Calculated properties

In₂Al₂AsSb₃ (space group Pmm2, no. 25) by SevenNet-l3i5 (machine-learned potential) → elastic Debye temperature 200.9 K
Mg3CdZn2Se6 (space group P3m1) by PBE → elastic Debye temperature 234.7 K
ZrPN3 (space group Amm2) by r2SCAN → elastic Debye temperature 562.0 K
ScYBiAlO6 (space group R3) by PBE → elastic Debye temperature 457.4 K
w-BN (space group P6₃mc, no. 186) by PBE → elastic Debye temperature 1892 K; vs observed: Debye temperature = 1460 K (w-BN (wurtzite))
PtCuAl₂ (space group P4/mmm, no. 123) by PBEsol → elastic Debye temperature 320.8 K
In5P3As2 (space group Imm2) by PET-OMAD-S+D3(BJ) (machine-learned potential) → elastic Debye temperature 262.9 K
Ga₅AlP₄As₂ (space group Cm, no. 8) by PET-OMat-S+D3(BJ) (machine-learned potential) → elastic Debye temperature 393.5 K
GaAl₂As₃ (space group P3m1, no. 156) by PET-MAD-S 1.6 (machine-learned potential) → elastic Debye temperature 358.3 K
InAl2NAs2 (space group Imm2) by PET-OMat-S (machine-learned potential) → elastic Debye temperature 352.0 K
Ta2Nb4C3 (space group Cm) by MACE-MPA-0 (machine-learned potential) → elastic Debye temperature 431.3 K
rock-salt ZrN (space group Fm3̄m, no. 225) by PBEsol → elastic Debye temperature 683.4 K, elastic constant C11 484.6 GPa, elastic constant C12 223.1 GPa, elastic constant C13 104.8 GPa, elastic constant C33 597.0 GPa, elastic constant C44 122.7 GPa; vs observed: Debye temperature = 515 K (calorimetric, heat capacity), C11 = 471 GPa (295 K, neutron scattering), C12 = 88 GPa (295 K, neutron scattering), C44 = 138 GPa (rock salt)
Al₄Sb₃Bi (space group P4̄m2, no. 115) by PBE → elastic Debye temperature 257.2 K
ZrWGe (space group P3m1, no. 156) by PBE → elastic Debye temperature 232.1 K
ordered CdSe₀.₅Te₀.₅ (space group P4/mmm, no. 123), at 1.5 GPa by LDA → elastic Debye temperature 238.0 K
In₄PAs₂Sb (space group Cm, no. 8) by PBEsol (remark: doubtful) → elastic Debye temperature 232.9 K
Ca₃PbF₈ (space group P4/mmm, no. 123) by PBE → elastic Debye temperature 364.4 K
LiAu2 (space group P-3m1) by PBEsol → elastic Debye temperature 191.0 K
CdCuO₂ (space group P4̄m2, no. 115) by LDA → elastic Debye temperature 323.9 K
TiWC (space group P3m1, no. 156) by PBEsol → elastic Debye temperature 485.9 K
bct Sn (space group I4/mmm, no. 139) by PBEsol → elastic Debye temperature 147.4 K; vs observed: Sn (white, I41/amd): Debye temperature = 189 K
ZnTe (space group P6₄22, no. 181) by revPBE → elastic Debye temperature 201.4 K; vs observed: ZnTe (cubic, F-43m): Debye temperature = 225 K (single crystal)
Ga5Al2NAs6 (space group Cm) by GFN1-xTB (tight binding) (remark: doubtful) → elastic Debye temperature 277.1 K
NbNi₃ (space group Pm3̄m, no. 221) by PBE → elastic Debye temperature 278.9 K